Within PBEsol, NaCuSe (space group P4/nmm, #129) (+1% [110] uniaxial strain) is found to have an average volume per atom of 18.5 Å³ per atom. In the lab, unstrained NaCuSe (P4/nmm) shows a volume of 19.11 Å³/atom (diffraction). TaVC2 (space group R-3m, #166) was studied in optB88-vdW, where its average volume per atom equals 10.2 Å³ per atom. wurtzite CdO ((11-20) biaxial strain, ε = -1%) was studied in PBE, where its average volume per atom equals 17.0 Å³ per atom. Measurements on unstrained CdO (Fm-3m) find a volume of 12.94 Å³/atom (diffraction). La2IrIn8 (space group P4/mmm, #123) ((001) biaxial strain, ε = +2.4%) was studied in CHGNet 0.3.0 (machine-learned potential), where its average volume per atom equals 26.1 Å³ per atom. Experimentally, unstrained La2IrIn8 (P4/mmm) has a volume of 24.79 Å³/atom (293 K, diffraction). rhombohedral In2O3 (-3% [0001] uniaxial strain) was studied in PET-OMat-S (machine-learned potential), where its average volume per atom equals 13.1 Å³ per atom. In experiments on unstrained In2O3 (R-3c), the volume is 12.61 Å³/atom (diffraction). AlB3N4 (space group Imm2) was studied in LDA, where its average volume per atom equals 9.6 Å³ per atom. Fe2Co2Ni (space group R3m, #160) ((0001) biaxial strain, ε = -3%) was studied in PBE, where its average volume per atom equals 10.8 Å³ per atom. Within PBE, AuNiPdSn (space group P3m1, #156) is found to have an average volume per atom of 18.7 Å³ per atom.